Calculated properties

Compound	Space group	System	Theory	Remark	Ionisation energy [eV]	measured
CdTeMoO6	P-421m	sheet, 2 layers	WC	-	8.07	-
rutile TiO₂	-	(1 0 0)-oriented surface, 6.9 Å film	r2SCAN+rVV10	-	8.15	TiO2 (P42/mnm): ionisation energy 7.67 eV (single crystal, (110) face, UPS work function plus XPS valence-band edge)
Mg₂ZnO₃	#12	(0 1 0)-oriented surface, 9.1 Å film	PBE+D3(BJ)	-	5.30	-
ZnSnBr6	R3	sheet, 2 layers	PBE+D3(BJ)	-	7.07	-
PbTe	#225	(1 1 0)-oriented surface, 4.5 Å film	RPBE	-	4.34	PbTe (Fm-3m): ionisation energy 5 eV (photoemission threshold)
GeSb₂Te₄	#160	atomically thin sheet, 1 layer	HSE06	doubtful	4.73	-
Al₂GeSiO₇	#8	(0 1 0)-oriented surface, 11.8 Å film	HSE06@PBE	-	8.50	-
Bi₃SbSe₃Te₃	-	atomically thin sheet	revPBE	doubtful	5.59	-
CdCl₂	#166	atomically thin sheet, 4 layers	vdW-DF-cx	-	7.87	-
In2ScAlN4	Cm	(010) surface, 6.9 Å film	PBE	-	4.92	-
InAs	-	(110) film, about 9 Å thick, with Sb for the outermost As	PBEsol	-	4.47	-
AlN	#216	(1 1 0)-oriented surface, 4.6 Å film	LDA	-	5.29	AlN (P63mc): ionisation energy 9.5 eV (air-exposed epitaxial film, unchanged after sputter and anneal, synchrotron ARUPS)